First-principles data

Calculations on Ga3V3N8 in P-6 with DFT-PBE yield a formation enthalpy of -0.44 eV per atom. Calculations on ZnSn2O3 in P4/nmm with DFT-r2SCAN (remark: doubtful: it includes the strain energy of another functional's geometry) yield a formation enthalpy of -1.36 eV per atom. With MACE-MPA-0 (machine-learned potential), we obtain for a 2D slab of ordered TaSe1.5S0.5 a formation enthalpy of -0.89 eV per atom. With DFT-PBEsol, we obtain for Al3BN2As2 in #25 a formation enthalpy of -0.39 eV per atom. Calculations on ZrMoCSn in #25 with DFT-PBEsol yield a formation enthalpy of 0.69 eV per atom. Calculations on Pt6CuAl in P4/mmm with MACE-MPA-0 (machine-learned potential) yield a formation enthalpy of -0.39 eV per atom. With PET-OMAD-S (machine-learned potential), we obtain for CdSbAlS4 in I-4 a formation enthalpy of -0.52 eV per atom. With PET-MAD-S 1.6 (machine-learned potential), we obtain for InTe in I4/mcm a formation enthalpy of -0.40 eV per atom. When it is measured, the formation enthalpy is -71.2 kJ/mol (298.15 K, direct synthesis in a calorimetric bomb).